DFT results

formula & symmetry & case & method & remark & result & measured \\
\hline
Ti3SiO8 & P-4m2 & - & PBEsol & - & D_calc 1.857 g/cm³; avg. NN distance r_NN 1.728 angstrom; lattice parameter a 5.734 angstrom; length of lattice vector c 8.149 angstrom; average distance d_avg from Si to the 4 nearest atoms 1.632 angstrom; average distance d_avg from Ti to the 4 nearest atoms 1.802 angstrom & - \\
GaAlN2 & P3m1 & - & PBE0@PBE & - & computed largest energy gap near the Fermi level 4.656 eV; computed electronic gap between occupied and empty levels 4.656 eV & - \\
Bi2SbGaTe6 & Cm & - & PET-OMat-S (machine-learned potential) & doubtful: it includes the strain energy of another functional's geometry & enthalpy of formation -0.17 eV atom⁻¹ & - \\
KLiNb2Se4 & P-3m1 & (11-20) surface, 7.0 Å film & PBE & - & ionization energy 3.13 eV & - \\
BaNCSCl & P21/m & (010) surface, 6.9 Å film & PBE & - & computed direct gap E_g,dir 3.944 eV & - \\
LuNi2B2C & I4/mmm & - & LDA & - & density of states within about 0.4 eV of the Fermi energy 0.378 states/eV per atom & - \\
L21 Ni2ZnGe & - & neutral nickel vacancy defect (Vac_Ni), vs. pure elements, 32 atoms/cell & PBEsol & - & formation energy E_f 0.34 eV & - \\
Ge3Si3P4As2 & - & selenium substituting for arsenic (Se_As) (next to 2 Ge and 1 Si) in a sheet, 1/6 substitution & PBEsol & - & lattice parameter a 3.655 angstrom; b lattice parameter 20.77 angstrom; vertical distance between the top and bottom atoms 5.058 angstrom; average distance from the dopant site to its 3 nearest neighbors 2.449 angstrom; per-atom area change ΔA/A_0 0.444 % & - \\
Mg6SbAs3 & Cm & neutral Mg vacancy (site 6 of 6), 30-atom cell, from the pure elements & r2SCAN & - & formation energy E_f 2.42 eV & - \\
ferroelectric lithium tantalate & - & - & PBE & - & static ε_r 43.4 & static permittivity = 46 (298 K) \\
galena (lead sulphide) & Fm-3m & (110) surface, 6.3 Å slab & LDA & - & E_surf 0.74 J m⁻² & - \\
Ge4STeSe2 & Pm & - & rVV10 & - & compression modulus 28 GPa & - \\
GaAlNP & P3m1 & (11-20) surface, 5.3 Å film & PBEsol & - & ionization energy 5.43 eV & - \\
In5AlAs6 & P1 & neutral antisite indium on the arsenic sublattice (In_As) (site 5 of 6), vs. pure elements, 24 atoms/cell & r2SCAN & doubtful & formation energy E_f 2.34 eV & - \\
Cr2ReMoO12 & Pm & - & r²SCAN+rVV10 & doubtful: it includes the strain energy of another functional's geometry & energy relative to the composition-weighted average of CrMoO6 and CrReO6 in their P21/m forms 1.889 meV/atom & - \\
NiPt & P-6m2 & (11-20) surface, 8.2 Å slab & vdW-DF-cx & doubtful: it includes the strain energy of another functional's geometry & E_surf 2.58 J m⁻² & - \\
In2NAs & R3m & (11-20) surface, 5.8 Å film & r2SCAN & - & ionization energy 4.99 eV & - \\
TiMoSe2Te2 & P3m1 & neutral antisite selenium on the tellurium sublattice (Se_Te) (next to 3 Mo), simulation box of 24 atoms & LDA & - & density of states within about 0.4 eV of the Fermi energy 0.414 states/eV per atom & - \\
Li2TaNbO6 & R3 & neutral Nb-on-Ta antisite, 40-atom cell, from the pure elements & LDA & doubtful: it includes the strain energy of another functional's geometry & formation energy E_f 0.48 eV & - \\
Ti2InN3 & P-3m1 & (10-10) surface, 5.3 Å slab & PBEsol & - & ionization energy 5.54 eV & - \\
ZrLi & P4/nmm & - & LDA & - & computed E_g 0.00 eV & - \\
Ga2SeS & P3m1 & sheet, 2 layers & r2SCAN & - & ionization energy 5.85 eV & - \\
SnPtSSe3 & P3m1 & neutral interstitial sulfur (S_i), simulation box of 24 atoms & PBE & - & density of states within about 0.4 eV of the Fermi energy 0.175 states/eV per atom & - \\
Sn3PbS4 & Pm-3m & - & LDA & - & Γ-point frequency of the computational cell's topmost phonon branch 148.0 cm⁻¹ & - \\
Ta5NbC6 & C2/m & - & r2SCAN & - & density of states within about 0.4 eV of the Fermi energy 0.297 states/eV per atom & - \\
dinickel boride & I4/mcm & - & vdW-DF-cx & - & density of states within about 0.2 eV of the Fermi energy 0.601 states/eV per atom & - \\
epsilon-gallium(II) selenide & - & freestanding sheet, layer count 2 & PBE+D3(BJ) & - & computed E_g 1.50 eV & GaSe (monolayer, P-6m2): band gap = 3.5 eV (monolayer, film, scanning tunnelling spectroscopy) \\
TaMoSe4 & Cm & freestanding sheet, layer count 3 & r²SCAN+rVV10 & - & electron work function 5.68 eV & - \\
Al3NO3 & R-3m & C substituting for N, 1 in 4 & r2SCAN & - & total magnetic moment per cell 1 Bohr magnetons; largest atomic spin magnetic moment 0.388 Bohr magnetons & - \\
ordered W0.25Mo0.75Te2 & P-6m2 & neutral antisite tungsten on the tellurium sublattice (W_Te) (site 3 of 4), vs. pure elements, 36 atoms/cell & PBE & doubtful: it includes the strain energy of another functional's geometry & formation energy E_f 4.50 eV & - \\
lead(II) selenide & Cmcm & - & rev-vdW-DF2 & - & lattice parameter a 4.282 angstrom; b lattice parameter 11.99 angstrom; length of lattice vector c 4.472 angstrom; D_calc 8.279 g/cm³; avg. NN distance r_NN 2.846 angstrom; average interlayer spacing 5.994 angstrom & PbSe (cubic, Fm-3m): density = 8.15 g/cm³ \\
wurtzite aluminum nitride & P6_3mc & (10-10) surface, 10.8 Å slab & PBEsol & - & electron affinity (EA) 3.20 eV & AlN (wurtzite, P63mc): electron affinity = 1.9 eV (298 K) \\